Simulation summary

TPSS run on cotunnite-type SrH2 (space group Pnma) finished: m_e* = 0.62 m0
rev-vdW-DF2 run on SiGeC2 (space group P-6m2, No. 187), biaxial ε_∥ = -2.25%, (10-10) plane (remark: without LO-TO splitting) finished: highest phonon wavenumber at q = 0 (without LO–TO splitting) = 941 cm⁻¹
PBE+D3(BJ) run on ZrPt3Se8 (space group C2/m), -1.5% uniaxial strain along [001] finished: atomic volume = 21.3 Å³/atom
GGA-PBE run on 15R-SiC (space group R3m) finished: lattice parameter a = 3.094 angstrom, cell parameter along the c axis = 37.96 angstrom, ρ = 3.174 g/cm3, ⟨d_NN⟩ = 1.894 angstrom; vs experimental value: a = 3.08, c = 37.7 Å (15-layer polytype), density = 3.21 g/cm³ (15R)
PET-OMat-S (machine-learned potential) run on CrW2O9 (space group Cmmm, No. 65) finished: atomic volume = 14.0 Å³/atom
GGA-PBEsol run on AuCu3-type Tl3Y (space group Pm-3m, No. 221) finished: incompressibility = 59 GPa
GGA-PBEsol run on WMoS4, sheet, +1% biaxial strain in its plane finished: ⟨d_NN⟩ = 2.400 angstrom, out-of-plane distance between the outermost atoms = 3.105 angstrom, distance from tungsten to the closest atom in its first coordination shell = 2.397 angstrom, longest W bond length in the first coordination shell = 2.404 angstrom
DFT-LDA run on Ta2ScYO8 (space group P2, No. 3) finished: atomic volume = 11.6 Å³/atom
GGA-PBEsol run on lanthanum hexaboride (LaB6) (space group Pm-3m, No. 221), biaxial ε_∥ = +1.5%, (001) plane finished: atomic volume = 10.4 Å³/atom; vs experimental value: unstrained LaB6 (Pm-3m): volume = 10.26 Å³/atom (diffraction)
GGA-PBEsol run on Pd2Ni2GeSi3 (space group Pm), -0.75% biaxial strain in the (001) plane finished: atomic volume = 13.5 Å³/atom
PBE+D3(BJ) run on Al2GaN3 (space group P3m1, No. 156), +1.5% biaxial strain parallel to (10-10), zero out-of-plane strain finished: computed lowest direct bandgap = 2.698 eV; vs experimental value: Al2GaN3 (alloy, P63mc): band gap = 4.87 eV (film, optical transmittance and reflectance)
B3LYP run on AlScN2 (space group P-6m2, No. 187) finished: computed lowest direct bandgap = 3.661 eV